Calculated properties

formula, symmetry, system, functional, remark, result, observed
NbS3-I, P-1, "Bi substituting for Nb (site 1 of 2), 1 in 8", HSEsol, -, calculated max. energy gap near E_F 0.953 eV; calculated energy gap between occupied and unoccupied states 0.953 eV, undoped NbS3 (P-1): band gap 1.0 eV (photoconduction edge)
scheelite-type BaMoO4, I41/a, "Ga_{Mo}, dopant: Ga, 25%", r2SCAN0, -, calculated max. energy gap near E_F 2.411 eV; calculated energy gap between occupied and unoccupied states 1.505 eV; total magnetic moment per cell 3 μB; largest local magnetic moment (spin contribution) 0.803 μB, "undoped BaMoO4 (scheelite, I41/a): optical gap 4.3 eV (powder, solid-state synthesis at 900 C, crystallite size 154 nm, UV-Vis absorption)"
SiO2, Ibam, "Se_{O} (site 1 of 2), dopant: Se, 8.33%", DFT-r2SCAN, -, calculated max. energy gap near E_F 4.478 eV; calculated energy gap between occupied and unoccupied states 4.478 eV, "undoped SiO2 (amorphous, fused silica): band gap 9.0 eV (298 K)"
PbSnSe2, -, "neutral Pb_{Sn} in a sheet, supercell of 36 atoms", HSEsol, -, calculated max. energy gap near E_F 1.221 eV; calculated energy gap between occupied and unoccupied states 1.221 eV, -
LiCu3TiTe4, P-43m, "S_{Te}, 1 out of 16", TASK, -, calculated max. energy gap near E_F 1.355 eV; calculated energy gap between occupied and unoccupied states 1.355 eV, "undoped LiCu3TiTe4 (P-43m): band gap 1.34 eV (powder, diffuse reflectance)"
Ag2SiS3, P21/c, "Pt substituting for Ag (4-fold site), 12.5% Pt", DD-PBE0, -, calculated max. energy gap near E_F 1.516 eV; calculated energy gap between occupied and unoccupied states 1.516 eV; total magnetic moment per cell 1 μB; largest local magnetic moment (spin contribution) 0.482 μB, -
Cs4AuHCl2, P2/m, "S_{Cl} (site 1 of 2), 1 out of 8", DFT-HSE06, -, calculated max. energy gap near E_F 2.193 eV; calculated energy gap between occupied and unoccupied states 1.030 eV; total magnetic moment per cell 1 μB; largest local magnetic moment (spin contribution) 0.897 μB, -
Mg2Cd3ZnTe6, Cm, -, MGGAC, -, calculated max. energy gap near E_F 2.606 eV; calculated energy gap between occupied and unoccupied states 2.606 eV, -
SiC2N4, Pn-3m, "Co_{C}, 1 out of 16", DFT-HSE06, doubtful, calculated max. energy gap near E_F 2.041 eV, -
demicheleite-(Cl) (BiSCl), Pnma, -, DFT (LDA), -, calculated max. energy gap near E_F 1.685 eV; calculated energy gap between occupied and unoccupied states 1.685 eV, band gap 1.89 eV (SbSI type)
TaTe4I, P-1, -, DFT (LDA), -, calculated max. energy gap near E_F 0.328 eV; calculated energy gap between occupied and unoccupied states 0.328 eV, -
SnS2, R-3m, -, rVV10, -, calculated max. energy gap near E_F 0.974 eV; calculated energy gap between occupied and unoccupied states 0.974 eV, "SnS2 (2H, P-3m1): band gap 2.2 eV (indirect)"